Computed values

cubic intermetallic TiCo<sub>4</sub>Ga (space group #216); DFT-PBEsol; lowest optical-branch frequency at the BZ center (negative for an imaginary mode) 36.48 cm-1
tetragonal BaNi<sub>2</sub>SbAs (space group #107); DFT-HSE06; lowest optical-branch frequency at the BZ center (negative for an imaginary mode) -62.65 cm-1
TiNb2Cr (space group P4/mmm), on the lattice of TiV2Cr; MACE-MPA-0 (machine-learned potential); lowest optical-branch frequency at the BZ center (negative for an imaginary mode) 146.1 cm-1
triclinic Be<sub>2</sub>Zn<sub>4</sub>Se<sub>4</sub>STe (space group #1); PET-MAD-S 1.6 (machine-learned potential); lowest optical-branch frequency at the BZ center (negative for an imaginary mode) 66.60 cm-1
orthorhombic CsH<sub>2</sub>I (space group #59); DFT (LDA); lowest optical-branch frequency at the BZ center (negative for an imaginary mode) -221.8 cm-1
LaPd2Pt2Ag (space group Imm2), on the lattice of SrPd2Pt2Ag; DFT-PBEsol; lowest optical-branch frequency at the BZ center (negative for an imaginary mode) 59.98 cm-1
triclinic Li<sub>2</sub>InAlSeS<sub>3</sub> (space group #1), (001)-plane biaxial strain: +0.8%; PET-MAD-S 1.6 (machine-learned potential); lowest optical-branch frequency at the BZ center (negative for an imaginary mode) 92.56 cm-1
hexagonal cadmium(II) selenide; DFT-PBEsol; lowest optical-branch frequency at the BZ center (negative for an imaginary mode) 32.98 cm-1; orientation-averaged phonon thermal conductivity at 300 K 7.791 W/(m·K); c-axis lattice thermal conductivity at 300 K 8.305 W/(m·K); average κ<sub>L</sub> at 300 K (isotopically pure) 8.003 W/(m·K) [experiment: thermal conductivity = 9 W/(m K) (295 K), thermal conductivity = 6.9 W/(m K) (hexagonal, single crystal, along c, undoped)]
Cd3ZnSe4 (space group R3m), at 2 GPa; Stillinger-Weber (force field); lowest optical-branch frequency at the BZ center (negative for an imaginary mode) 48.60 cm-1
tetragonal intermetallic Pt<sub>5</sub>Cd (space group #123); DFT-r2SCAN; lowest optical-branch frequency at the BZ center (negative for an imaginary mode) 44.29 cm-1
rhombohedral scandium nickel fluoride (ScNiF<sub>6</sub>) (space group #148), under an applied pressure of 6 GPa; DFT-PBEsol (remark: doubtful); lowest optical-branch frequency at the BZ center (negative for an imaginary mode) -33.80 cm-1
trigonal tin nickel fluoride (Sn<sub>2</sub>NiF<sub>6</sub>) (space group #147); rVV10; lowest optical-branch frequency at the BZ center (negative for an imaginary mode) -52.57 cm-1
MoPt2-type VPt<sub>2</sub>, (001)-plane biaxial strain: +1%; DFT-r2SCAN; lowest optical-branch frequency at the BZ center (negative for an imaginary mode) 105.1 cm-1
tetragonal intermetallic Ti<sub>2</sub>W<sub>2</sub>Ru (space group #139); DFT-HSE06; lowest optical-branch frequency at the BZ center (negative for an imaginary mode) 92.80 cm-1
ZrAu5P (space group P4/mmm); PET-MAD-S 1.6 (machine-learned potential); lowest optical-branch frequency at the BZ center (negative for an imaginary mode) -42.37 cm-1
tetragonal intermetallic Ti<sub>3</sub>Cu<sub>4</sub> (space group #139), (001)-plane biaxial strain: -2%; EAM (force field) (remark: doubtful: it relaxed to a cell whose proportions differ from the given one's by over 8%); lowest optical-branch frequency at the BZ center (negative for an imaginary mode) 96.44 cm-1
rhombohedral ordered In<sub>0.75</sub>Ga<sub>0.25</sub>N (space group #160); DFT-r2SCAN; lowest optical-branch frequency at the BZ center (negative for an imaginary mode) 62.63 cm-1; orientation-averaged phonon thermal conductivity at 300 K 49.19 W/(m·K); κ<sub>L</sub> perpendicular to c at 300 K 54.07 W/(m·K); average κ<sub>L</sub> at 300 K (isotopically pure) 50.04 W/(m·K)
monoclinic scandium aluminum nitride (Sc<sub>2</sub>AlN<sub>3</sub>) (space group #12); DFT-PBEsol; lowest optical-branch frequency at the BZ center (negative for an imaginary mode) 162.1 cm-1
quartz-type aluminium arsenate, (0001) in-plane biaxial strain of +1.5%, no out-of-plane cell relaxation; PET-OMat-S (machine-learned potential); lowest optical-branch frequency at the BZ center (negative for an imaginary mode) 48.89 cm-1
monoclinic barium lanthanum oxide (Ba<sub>3</sub>LaO<sub>4</sub>) (space group #12), (001)-plane biaxial strain: -4.5%; DFT-r2SCAN; lowest optical-branch frequency at the BZ center (negative for an imaginary mode) 82.60 cm-1
GaAsS4 (space group I-4), using the InAsS4 cell parameters; DFT-PBEsol; lowest optical-branch frequency at the BZ center (negative for an imaginary mode) 72.80 cm-1; ⟨ε<sub>∞</sub>⟩ 5.907; directionally averaged long-wavelength refractive index 2.430; n<sub>e</sub> − n<sub>o</sub> 0.115
chalcopyrite copper gallium ditelluride, +3% strain applied along the [100] axis; HISS+SOC; lowest optical-branch frequency at the BZ center (negative for an imaginary mode) 60.66 cm-1
2H-WTe2 (space group P63/mmc), +1.6% uniaxial strain along [0001], other dimensions held; rVV10; lowest optical-branch frequency at the BZ center (negative for an imaginary mode) 18.45 cm-1
LaCuSi (space group P63/mmc); DFT-HSE06; lowest optical-branch frequency at the BZ center (negative for an imaginary mode) 84.55 cm-1
cubic intermetallic RuPtAgAl (space group #216); DFT-HSE06; lowest optical-branch frequency at the BZ center (negative for an imaginary mode) 143.3 cm-1
monoclinic Cu<sub>2</sub>SiSe<sub>3</sub> (space group #9); DFT-HSE06; lowest optical-branch frequency at the BZ center (negative for an imaginary mode) 51.09 cm-1
orthorhombic titanium selenide (Ti<sub>3</sub>Se) (space group #63), with the lattice vectors of Ti<sub>3</sub>S; DFT-HSE06; lowest optical-branch frequency at the BZ center (negative for an imaginary mode) 118.4 cm-1
In4AlAs5 (space group I-4m2); PET-OMAD-S (machine-learned potential); lowest optical-branch frequency at the BZ center (negative for an imaginary mode) 42.55 cm-1
orthorhombic Al<sub>2</sub>In<sub>2</sub>N<sub>2</sub>PAs (space group #25), (100)-plane biaxial strain: +2%; DFT-PBEsol; lowest optical-branch frequency at the BZ center (negative for an imaginary mode) 82.17 cm-1
tetragonal ordered RuAl<sub>0.5</sub>Ga<sub>0.5</sub> (space group #123); PET-OMat-S (machine-learned potential); lowest optical-branch frequency at the BZ center (negative for an imaginary mode) 71.61 cm-1
tetragonal intermetallic Ta<sub>2</sub>CoRu<sub>5</sub> (space group #139), under an applied pressure of 3 GPa; DFT-r2SCAN; lowest optical-branch frequency at the BZ center (negative for an imaginary mode) 66.81 cm-1
cubic intermetallic Sc<sub>2</sub>ZnPd (space group #225); DFT-r2SCAN; lowest optical-branch frequency at the BZ center (negative for an imaginary mode) 74.91 cm-1; electron-phonon mass enhancement parameter λ 0.449; conduction-electron mean free path at 300 K 4.856 nm